{"compound": "RbNi(CO3)2", "space_group": "#15", "method": "HSE06 hybrid DFT", "calculated band gap [eV]": 0.00}
{"compound": "K3La2PuS6", "space_group": "C2/m", "method": "HSE06 hybrid DFT", "calculated band gap [eV]": 2.63}
{"compound": "gallium tantalate", "space_group": "#65", "method": "HSE06 hybrid DFT", "calculated band gap [eV]": 3.63, "experimental value": "GaTaO4 (P2/c): band gap 4.61 eV (powder, diffuse reflectance)"}
{"compound": "La2MgSiO6", "space_group": "#148", "method": "HSE06 hybrid DFT", "calculated band gap [eV]": 5.41}
{"compound": "SrRuPdAs2", "space_group": "#119", "method": "HSE06 hybrid DFT", "calculated band gap [eV]": 0.00}
{"compound": "μ-Nb6Co7", "method": "r2SCAN meta-GGA", "calculated band gap [eV]": 0.00}
{"compound": "Cs2VI5", "space_group": "#42", "method": "HSE06 hybrid DFT", "calculated band gap [eV]": 1.95}
{"compound": "C9H10ClNO2", "space_group": "#2", "method": "HSE06 hybrid DFT", "calculated band gap [eV]": 2.95}
{"compound": "AgCrZrS4", "space_group": "#74", "method": "HSE06 hybrid DFT", "calculated band gap [eV]": 1.41}
{"compound": "CsRbCu2F8", "space_group": "#82", "method": "HSE06 hybrid DFT", "calculated band gap [eV]": 3.93}
{"compound": "Sn4As6P", "space_group": "#9", "method": "r2SCAN+rVV10", "calculated band gap [eV]": 0.00}
{"compound": "LiAg2NpS4", "space_group": "P2/m", "method": "r2SCAN meta-GGA", "calculated band gap [eV]": 0.00}
{"compound": "chromium sulfide chloride", "space_group": "#59", "method": "HSE06 hybrid DFT", "calculated band gap [eV]": 1.88}
{"compound": "Ni2Cu2Zn", "space_group": "#12", "method": "r2SCAN meta-GGA", "calculated band gap [eV]": 0.00}
{"compound": "KDySe2", "space_group": "R-3m", "method": "HSE06 hybrid DFT", "remark": "4f levels left out", "calculated band gap [eV]": 2.70}
{"compound": "Na3TbEr2O6", "space_group": "#12", "method": "r2SCAN meta-GGA", "remark": "4f levels left out", "calculated band gap [eV]": 4.97}
{"compound": "C10H14CdN4O4", "space_group": "#2", "method": "HSE06 hybrid DFT", "calculated band gap [eV]": 5.99}
{"compound": "Co2Fe3V(PO4)6", "space_group": "#1", "method": "r2SCAN+U", "calculated band gap [eV]": 1.36}
{"compound": "Ca3LaGe2", "space_group": "Pmc21", "method": "r2SCAN meta-GGA", "calculated band gap [eV]": 0.00}
{"compound": "ZnMo8O10", "space_group": "I41", "method": "r2SCAN+U", "calculated band gap [eV]": 1.12}
{"compound": "LiBaUSe3", "space_group": "P21/m", "method": "HSE06 hybrid DFT", "calculated band gap [eV]": 0.19}
{"compound": "Ca3Y2Mg4", "space_group": "#164", "method": "r2SCAN meta-GGA", "calculated band gap [eV]": 0.00}
{"compound": "NaVBr4", "space_group": "P-1", "method": "HSE06 hybrid DFT", "calculated band gap [eV]": 2.41}
{"compound": "Tl2PbBr2F2", "space_group": "#139", "method": "r2SCAN+rVV10", "calculated band gap [eV]": 2.85}
{"compound": "C4H8MgN2O8S", "space_group": "#2", "method": "HSE06 hybrid DFT", "calculated band gap [eV]": 4.54}
{"compound": "FrCuFeF6", "space_group": "P1", "method": "HSE06 hybrid DFT", "calculated band gap [eV]": 3.86}
{"compound": "CuMnTe4", "space_group": "#14", "method": "HSE06 hybrid DFT", "calculated band gap [eV]": 0.00}
{"compound": "Li2RaSiS4", "space_group": "I-42m", "method": "HSE06 hybrid DFT", "calculated band gap [eV]": 3.83}
{"compound": "K3NaW2O8", "space_group": "#15", "method": "HSE06 hybrid DFT", "calculated band gap [eV]": 6.55}
{"compound": "YAm4O9", "space_group": "Imm2", "method": "HSE06 hybrid DFT", "calculated band gap [eV]": 0.00}
{"compound": "HgTi(AsO4)2", "space_group": "#12", "method": "HSE06 hybrid DFT", "calculated band gap [eV]": 4.13}
{"compound": "manganese phosphorus trisulfide", "space_group": "#14", "method": "HSE06 hybrid DFT", "calculated band gap [eV]": 3.16, "experimental value": "MnPS3 (C2/m): band gap 3.0 eV"}